Mg1 Rh1 Sn2 (P21/c, No. 14)
functional: DFT-r2SCAN
magnetic moment: 0.00 μB/atom

α-V2O5
functional: DFT-r2SCAN
atomic volume: 12.7 Å³/atom
experimental value: volume 12.65 Å³/atom (diffraction)

Na1 O4 Ru1 (I41/a, No. 88)
functional: DFT-r2SCAN
heat of formation: -1.17 eV per atom

As14 Ba14 Hg7 K1 Na13 Ra7 S14 (P3, No. 143)
functional: DFT-r2SCAN
heat of formation: -1.37 eV per atom

Gd2 Hf1 Mg1 O6 (P21/m, No. 11)
functional: DFT-r2SCAN
largest atom-resolved magnetic moment: 6.85 μB
saturation magnetisation μ_0M_s: 0.00 T
ferromagnetic stabilization energy relative to the lowest competing magnetic order: -2 meV per magnetic atom

Cd1 Cu1 Na1 Se4 Si1 (I-4, No. 82)
functional: DFT-HSE06
calculated band gap: 2.11 eV

La7 Mo1 O32 Sn1 Ta7 (P1, No. 1), (010) facet
functional: DFT-r2SCAN
surface energy per unit area: 0.99 J/m^2

Mg1 Na2 O12 P2 S1 Ti1 (Cc, No. 9)
functional: r2SCAN+rVV10
calculated band gap: 2.58 eV

As1 Cs1 Mg1 (P4/nmm, No. 129), (001) facet
functional: r2SCAN+rVV10
ionisation energy: 1.52 eV

KNbTe2 (P63/mmc), (10-11) surface
functional: DFT-r2SCAN
surface energy per unit area: 0.38 J/m^2

olivine-type Ca2SiS4, (010) facet
functional: DFT-r2SCAN
surface energy per unit area: 0.66 J/m^2

O6 Pu1 S1 (P-1, No. 2)
functional: r2SCAN+rVV10
remark: the magnetic order is undecided
magnetic moment: 0.25 μB/atom

LuNb11O29 (P1)
functional: the study of doping limits (r2SCAN, against HSE06's band edges)
p-type doping limit above the VBM: 2.68 eV

Al8 Hf1 Ni5 Pt5 Zn1 (I-4, No. 82)
functional: DFT-r2SCAN
heat of formation: -0.80 eV per atom

Ni1 Zn2 (Pnma, No. 62), (012) facet
functional: RPBE
remark: on (012), nearest to Ni and Zn
dissociative adsorption barrier of gas-phase CO2 (RPBE): 0.52 eV
RPBE energy of the CO2 dissociation transition state relative to the gas-phase molecule and clean surface: 0.52 eV

Al3 B16 Hf11 (P-6m2, No. 187)
functional: DFT-r2SCAN
ρ: 10.34 g/cm3
E_compound − E_competing phases: 44 meV/atom
energy of cohesion: 6.90 eV per atom
density of states at the Fermi energy: 0.22 per eV per atom

antifluorite K2O (Fm-3m)
functional: DFT-r2SCAN
bulk elastic modulus: 33 GPa

Ag1 Bi1 Na11 Nb3 O16 (Cm, No. 8)
functional: r2SCANh
heat of formation: -2.10 eV per atom

Te5 Tl1 Zr4 (P63/mmc, No. 194)
functional: r2SCAN+rVV10
bulk elastic modulus: 71 GPa

Ca1 Hg1 O2 (R-3m, No. 166), sodium at the calcium position
functional: the study of a defect (r2SCAN, against HSE06's band edges, with one trapped carrier's self-interaction removed)
energy of formation of the defect with the Fermi energy at the gap centre, in the growth limit that favours it: 0.82 eV

S3 Y2 (Pnma, No. 62)
functional: r2SCAN+rVV10
heat of formation: -2.42 eV per atom
experimental value: S3 Y2 (P21/m): formation enthalpy -1180 kJ/mol, or -2.446 eV/atom (298 K)

ordered Ba0.25Sr0.75TiO3 (Im-3m, No. 229)
functional: r2SCAN+rVV10
ρ: 5.39 g/cm3
E_compound − E_competing phases: 5 meV/atom
energy of cohesion: 6.61 eV per atom

C3 Ca1 Nb3 (I4132, No. 214)
functional: DFT-r2SCAN
ρ: 6.08 g/cm3
E_compound − E_competing phases: 304 meV/atom
energy of cohesion: 6.60 eV per atom
density of states at the Fermi energy: 0.31 per eV per atom

Ni1 Pd11 Zn4 (P-42m, No. 111)
functional: DFT-r2SCAN
bulk elastic modulus: 169 GPa

AcCoSi (P213), (110) surface
functional: RPBE
remark: on (110), C next to Ac and Co, H to Co and Si
E_ads(dissociated CH4, adjacent fragments, RPBE): -0.02 eV

defect chalcopyrite CdAl2Se4, (100) facet
functional: r2SCAN+rVV10
ionisation energy: 6.18 eV

NiV2O6 (C2/m)
functional: DFT-r2SCAN
ρ: 3.81 g/cm3
E_compound − E_competing phases: 17 meV/atom
energy of cohesion: 5.68 eV per atom

C12 K23 N24 Tl1 (Cm, No. 8)
functional: DFT-r2SCAN
self-trapping energy EST of a hole: 0.54 eV
depth of the hole polaron level: 1.36 eV

Mg4Te3Se (I-42m)
functional: r2SCAN+rVV10
modulus of rigidity: 14 GPa
elastic modulus (E): 38 GPa

Cs1 F5 Mg1 Sr1 (P4/nmm, No. 129)
functional: r2SCAN+rVV10
ρ: 4.68 g/cm3
energy of cohesion: 4.90 eV per atom

C54 TiGe2 (Fddd), (100) surface
functional: DFT-r2SCAN
vacuum work function: 4.61 eV

Cu2 Ni2 O6 Te1 (C2/m, No. 12)
functional: r2SCAN+U
bulk elastic modulus: 116 GPa